LDA run on CsKNaAs in No. 164 finished: formation energy = -0.52 eV per atom
BEEF-vdW run on Cu2HgSiO4 in Pmn21, -0.75% uniaxial strain along [010] finished: calculated band gap = 0.00 eV
PBEsol run on A15 Zr₃Au in No. 223 finished: volume = 20.2 Å³ per atom [experiment: volume 20.64 Å³/atom (diffraction)]
B3PW91 run on NaSbSeTe in R3m finished: calculated band gap = 1.73 eV